rock-salt magnesia, (001)-oriented surface, 10.5 Å thin film by r2SCAN => electron affinity χ 1.15 eV; vs measured: MgO (Fm-3m): electron affinity 1.2 eV
YGaO<sub>3</sub> (C2/m, no. 12), (001)-oriented surface, 6.0 Å thin film by HSE06@PBE => electron affinity χ 3.84 eV
zinc-blende indium(III) phosphide (F-43m, no. 216), (110)-oriented surface, 8.3 Å thin film by PBEsol+D3(BJ) => electron affinity χ 3.98 eV; vs measured: electron affinity 4.4 eV ((110) face, derived from the photoelectric threshold)
BN (boron nitride) (F-43m, no. 216), (110)-oriented surface, 6.4 Å thin film by PBE => electron affinity χ 4.32 eV; vs measured: BN (cubic, F-43m): electron affinity -0.3 eV
monoclinic zirconium dioxide (P2<sub>1</sub>/c, no. 14), (100)-oriented surface, 10.1 Å thin film by revPBE => electron affinity χ 3.41 eV; vs measured: ZrO2 (phase not stated): electron affinity 2.5 eV
Si<sub>2</sub>CGe (P3m1, no. 156), (11-20)-oriented surface, 6.9 Å thin film by PBEsol => electron affinity χ 4.36 eV
B<sub>4</sub>N<sub>3</sub>P (Cm, no. 8), (010)-oriented surface, 4.1 Å thin film by PBEsol => electron affinity χ 5.84 eV
AgBiS (Pnma, no. 62), (010)-oriented surface, 4.4 Å thin film by vdW-DF => electron affinity χ 4.59 eV
chalcopyrite CuInS2 (I-42d), (110) surface, 3.9 Å film by HSE06 => electron affinity χ 3.61 eV; vs measured: CuInS2 (chalcopyrite, I-42d): electron affinity 4.04 eV
rock-salt strontium sulphide (Fm-3m, no. 225), (001)-oriented surface, 14.8 Å thin film by PBEsol => electron affinity χ 2.29 eV
GeSc2SeTe3 (Imm2), (010) surface, 11.6 Å film by LDA => electron affinity χ 4.43 eV
rock-salt potassium chloride (Fm-3m, no. 225), (001)-oriented surface, 9.3 Å thin film by LDA => electron affinity χ 1.42 eV; vs measured: KCl (Fm-3m): electron affinity 0.6 eV (published photoelectric threshold minus luminescence-excitation gap)
ZnTe (zinc telluride) (P6<sub>3</sub>mc, no. 186), (10-10)-oriented surface, 3.7 Å thin film by LDA => electron affinity χ 3.55 eV; vs measured: ZnTe (cubic, F-43m): electron affinity 3.5 eV
AgBiS<sub>2</sub> (silver bismuth disulfide) (R-3m, no. 166), (11-20)-oriented surface, 8.0 Å thin film by PBEsol => electron affinity χ 3.97 eV
InGa<sub>3</sub>Te<sub>2</sub>SeS, free-standing 2D crystal by PBE+D3(BJ) (remark: doubtful) => electron affinity χ 4.22 eV
CaCl<sub>2</sub> (calcium chloride), (111)-cut slab, approximately 8 Å thick, with F on the outermost Cl sites by r2SCAN => electron affinity χ 1.09 eV
WMo<sub>2</sub>S<sub>4</sub>Se<sub>2</sub> (Cm, no. 8), free-standing 2D crystal, 2-layer-thick film by LDA (remark: doubtful) => electron affinity χ 4.26 eV
HgTe, (110) film, about 12 Å thick by PBE => electron affinity χ 4.38 eV
TlAlPAs (P3m1), (11-20) surface, 12.3 Å film by HSE06 => electron affinity χ 4.04 eV
wurtzite boron phosphide, (10-10)-oriented surface, 11.0 Å thin film by PBE+D3(BJ) => electron affinity χ 4.47 eV
GeSiO<sub>4</sub> (P-42<sub>1</sub>m, no. 113), (001)-oriented surface, 11.2 Å thin film by r2SCAN => electron affinity χ 5.26 eV
Cd2AsCl (P3m1), (11-20) surface, 6.6 Å film by PBEsol => electron affinity χ 4.33 eV
BiSbTe<sub>3</sub> (P2/m, no. 10), free-standing 2D crystal, number of layers: 1 by vdW-DF-cx => electron affinity χ 4.38 eV
monoclinic InSe (C2/m), sheet, 3 layers by HSE06@PBE => electron affinity χ 3.89 eV; vs measured: InSe (layered, R3m): electron affinity 4.45 eV (few layers)